Calculated properties

Compound, Symmetry, System, Method, Remark, Result, experiment
AgAu3Al4O8, R-3m, -, hybrid DFT (HSE06), -, volume 11.1 Å³/atom, -
orthorhombic PtSiS, Pca21, -, MACE-MPA-0 (machine-learned potential), -, volume 16.7 Å³/atom, -
tetragonal SrMgPd2Hg, I-4m2, at the lattice parameters of SrMgPd2Zn, LDA (VWN), -, density of states within about 0.2 eV of the Fermi level 0.356 states/eV per atom, -
PbFI, -, "nanosheet, uniaxial ΔL/L0 = +2% along the in-plane direction orthogonal to a shortest lattice vector", G0W0+BSE, -, binding energy of the lowest direct exciton 0.725 eV; energy of the lowest bright exciton 3.720 eV, -
trigonal PdPtZnTe6, P312, -, MACE-MPA-0 (machine-learned potential), -, volume 26.0 Å³/atom, -
tetragonal Pb5Se4Te, I4/m, -, DFT-PBEsol, -, volume 29.4 Å³/atom, -
cubic CuAl, Pm-3m, at the lattice parameters of NiAl, DFT-PBEsol, without LO-TO splitting, top optical phonon 309 cm-1, -
WO3, P4/nmm, -, AM05, -, energy of formation -2.16 eV/atom, WO3 (P21/c): formation enthalpy = -842.9 kJ/mol
orthorhombic SnIn2GeP4, Fmm2, under biaxial strain of -3% in the (001) plane, DFT-PBEsol, -, "density of states within about 0.2 eV of the Fermi level 0.154 states/eV per atom; energy relative to the unstrained cell 12.68 meV/atom; mean in-plane stress, positive in tension -2.858 GPa", -
trigonal Ta3MoW2C3, P3m1, -, DFT-PBEsol, -, density of states within about 0.2 eV of the Fermi level 0.322 states/eV per atom; shear modulus (Hill average) 163.2 GPa; Young's modulus (Hill average) 413.4 GPa; elastic constant C11 521.9 GPa; elastic constant C12 163.8 GPa; elastic constant C13 187.3 GPa, -
orthorhombic Ca2Cu2AsSb, Ama2, -, PET-OMAD-S (machine-learned potential), -, volume 20.9 Å³/atom, -
rhombohedral KB2SbO6, R-3, -, DFT (r2SCAN), -, volume 12.6 Å³/atom, "KB2SbO6 (Cc): volume = 12.15 Å³/atom (293 K, diffraction)"